Benchmark for Ba5(AsO4)3Cl (P63/m)

Volume. Calculations give 17.92 Å³/atom with DFT (r2SCAN). Experiment gives 17.79 Å³/atom (298 K, diffraction).